Computed values

- VMn7C (space group P4/mmm, #123): DFT-r2SCAN mean atomic volume 13.2 Å³/atom
- BiO2 (space group C2/c, #15): r²SCAN+rVV10 mean atomic volume 14.0 Å³/atom; vs experiment: volume 13.98 Å³/atom (diffraction)
- LiNbO3-type ZnGeO3 (space group R3c): DFT-r2SCAN mean atomic volume 9.5 Å³/atom
- NbGe3 (space group P42/mnm, #136): DFT-r2SCAN mean atomic volume 20.4 Å³/atom
- VBeSi4 (space group I4/mcm, #140): DFT-r2SCAN mean atomic volume 13.9 Å³/atom
- NbSbSe4 (space group P3, #143): r²SCAN+rVV10 mean atomic volume 25.2 Å³/atom
- CrSbF10 (space group P21/c, #14): r²SCAN+U+rVV10 mean atomic volume 12.9 Å³/atom
- Ga7Ge2 (space group Cmce): DFT-r2SCAN mean atomic volume 19.6 Å³/atom
- MnNi2Bi (space group Fm-3m, #225): r²SCAN+rVV10 mean atomic volume 14.7 Å³/atom
- γ-Fe2SiO4 (space group Fd-3m, #227): r²SCAN+U mean atomic volume 10.0 Å³/atom; vs experiment: volume 9.98 Å³/atom (293 K, diffraction)
- Mg2MnSnO6 (space group R-3): r²SCAN+U+rVV10 mean atomic volume 10.4 Å³/atom
- CaF2 (space group Pnma): DFT-r2SCAN mean atomic volume 12.3 Å³/atom; vs experiment: CaF2 (Fm-3m): volume 13.59 Å³/atom (298 K, diffraction)
- SrNi2C2 (space group Amm2): DFT-r2SCAN mean atomic volume 13.2 Å³/atom
- NbTl3Sn (space group R-3m, #166): DFT-r2SCAN mean atomic volume 28.6 Å³/atom
- TaO2(NO3) (space group Pnma, #62): r²SCAN+rVV10 mean atomic volume 13.8 Å³/atom
- TiV5GaAl (space group Cmmm, #65): DFT-r2SCAN mean atomic volume 14.5 Å³/atom